Calculated properties

crystal & symmetry & functional & computed bandgap energy [eV] & expt. \\
\hline
orthorhombic Cs$_2$BiCl$_5$ & Cmcm & HSE06 hybrid DFT & 3.97 & - \\
hexagonal CsZnAs & P6$_3$/mmc & HSE06 hybrid DFT & 1.13 & - \\
tetragonal Ca$_2$EuUN$_4$ & I4/mmm & r2SCAN meta-GGA & 0.00 & - \\
monoclinic K$_2$Ag$_4$Se$_3$ & C2/m & HSE06 hybrid DFT & 0.63 & - \\
tetragonal ThRu$_2$P$_2$ & I4/mmm & r2SCAN meta-GGA & 0.00 & - \\
(C2N2SCl2)2(Cl2) & P-1 & r2SCAN+D4 & 3.52 & - \\
NbVO3(OH) & P1 & r2SCAN+rVV10 & 0.36 & - \\
Rb7V2F11 & I4/mmm & r2SCAN+U & 1.86 & - \\
orthorhombic CrOsO$_4$ & Cmmm & r2SCAN meta-GGA & 0.00 & - \\
monoclinic Na$_2$SnO$_3$ & C2/m & HSE06 hybrid DFT & 4.39 & Na2SnO3 (C2/c): band gap = 4.2 eV (powder, diffuse reflectance at room temperature) \\
orthorhombic Li$_2$TiGeO$_5$ & Pmn2$_1$ & HSE06 hybrid DFT & 5.52 & - \\
monoclinic YP$_5$ & P2$_1$/m & r2SCAN+rVV10 & 0.29 & - \\